crystal & symmetry & system & expt. & functional & result \\
\hline
SiGe & P2/m, #10 & substitutional C on the Ge site (C$_{Ge}$) (next to 1 Ge and 3 Si), 1 in 12 & Si0.5Ge0.5 (alloy, amorphous): optical gap 1.45 eV (film, hydrogenated a-Si,Ge:H, about 50 at.% Ge, glow discharge, Tauc plot) & hybrid DFT (HSE06) & calculated widest band gap in the vicinity of the Fermi level 0.505 eV; calculated energy of the lowest unoccupied state relative to the highest occupied state 0.505 eV \\
Ba2PCl & R-3m & neutral P-on-Cl antisite, 28-atom cell & - & PBEsol+D3 & calculated widest band gap in the vicinity of the Fermi level 0.898 eV; calculated energy of the lowest unoccupied state relative to the highest occupied state 0.000 eV \\
Mn$_{2}$SnMoO$_{7}$ & Cm, #8 & - & - & DFT (LDA) & calculated widest band gap in the vicinity of the Fermi level 0.282 eV; calculated energy of the lowest unoccupied state relative to the highest occupied state 0.282 eV \\
CdZnSSe & P3m1, #156 & under -1% of biaxial strain in the (0001) plane (on the ordered crystal's own axes) & Cd0.5Zn0.5S0.5Se0.5 (wurtzite, P63mc): band gap 2.43 eV (film, 300 K, optical transmission) & HSEsol & calculated widest band gap in the vicinity of the Fermi level 2.082 eV; calculated energy of the lowest unoccupied state relative to the highest occupied state 2.082 eV \\
InGaAlP$_{3}$ & C222$_{1}$, #20 & substitutional Sn on the Ga site (Sn$_{Ga}$), 1 in 4 & - & r2SCAN+D3(BJ)-ATM & calculated widest band gap in the vicinity of the Fermi level 1.449 eV; calculated energy of the lowest unoccupied state relative to the highest occupied state 0.000 eV \\
CdI2-type hafnium disulphide & - & substitutional P on the S site (P$_{S}$), under +1.6% of biaxial strain in the (0001) plane, 1 in 18 & undoped HfS2 (P-3m1): band gap 2.02 eV (300 K, transmittance and thermoreflectance) & r2SCAN+rVV10 & calculated widest band gap in the vicinity of the Fermi level 0.867 eV; calculated energy of the lowest unoccupied state relative to the highest occupied state 0.000 eV \\
Ga$_{2}$Al$_{3}$Sb$_{5}$ & Imm2, #44 & - & - & PBE0@PBE & calculated widest band gap in the vicinity of the Fermi level 2.056 eV; calculated energy of the lowest unoccupied state relative to the highest occupied state 2.056 eV \\
PbFCl & Pmmn & Se substituting for F, under -2% of biaxial strain in the (100) plane, 1 in 8 & undoped PbFCl (P4/nmm): band gap 5.2 eV (single crystal, reflection spectroscopy) & HSEsol & calculated widest band gap in the vicinity of the Fermi level 2.500 eV; calculated energy of the lowest unoccupied state relative to the highest occupied state 0.000 eV; net spin magnetization integrated over the cell 1 μ_B; largest on-site spin moment 0.446 μ_B \\
Hf$_{3}$S$_{5}$Se & P3m1, #156 & - & Hf3S5Se (alloy, P-3m1): band gap 1.73 eV (300 K, optical absorption edge) & hybrid DFT (HSE06) & calculated widest band gap in the vicinity of the Fermi level 1.317 eV; calculated energy of the lowest unoccupied state relative to the highest occupied state 1.317 eV \\
Mo$_{4}$SeTe$_{7}$ & P3m1, #156 & - & - & DFT (r2SCAN) & calculated widest band gap in the vicinity of the Fermi level 0.466 eV; calculated energy of the lowest unoccupied state relative to the highest occupied state 0.466 eV \\
Ag$_{2}$GaAlSe$_{4}$ & I$\bar{4}$, #82 & - & - & PBE+D3(BJ) & calculated widest band gap in the vicinity of the Fermi level 0.918 eV; calculated energy of the lowest unoccupied state relative to the highest occupied state 0.918 eV \\
HfZrTi2O8 & Pm & neutral O vacancy (site 3 of 8), 24-atom cell & - & PBE0 & calculated widest band gap in the vicinity of the Fermi level 3.266 eV; calculated energy of the lowest unoccupied state relative to the highest occupied state 2.312 eV \\
MgZnO$_{2}$ & P$\bar{4}$m2, #115 & neutral vacant Zn site (Va$_{Zn}$), 32-atom cell & Mg0.5Zn0.5O (alloy): band gap 4.5 eV (film, metastable solid solution) & DFT-PBEsol & calculated widest band gap in the vicinity of the Fermi level 2.052 eV; calculated energy of the lowest unoccupied state relative to the highest occupied state 0.000 eV \\
coesite (SiO2) & C2/c & Ag substituting for Si (site 1 of 2), 1 in 8 & undoped SiO2 (amorphous, fused silica): band gap 9.0 eV (298 K) & B3LYP & calculated widest band gap in the vicinity of the Fermi level 4.598 eV; calculated energy of the lowest unoccupied state relative to the highest occupied state 2.126 eV; net spin magnetization integrated over the cell 1 μ_B; largest on-site spin moment 0.452 μ_B \\
Ge$_{9}$Si & Cm, #8 & - & - & RPBE & calculated widest band gap in the vicinity of the Fermi level 0.410 eV; calculated energy of the lowest unoccupied state relative to the highest occupied state 0.410 eV \\
Li$_{3}$Cl$_{2}$Br & P3m1, #156 & substitutional Se on the Br site (Se$_{Br}$) (site 1 of 2), 12.5% Se & - & PBE0 & calculated widest band gap in the vicinity of the Fermi level 4.242 eV; calculated energy of the lowest unoccupied state relative to the highest occupied state 0.000 eV; largest on-site spin moment 0.519 μ_B \\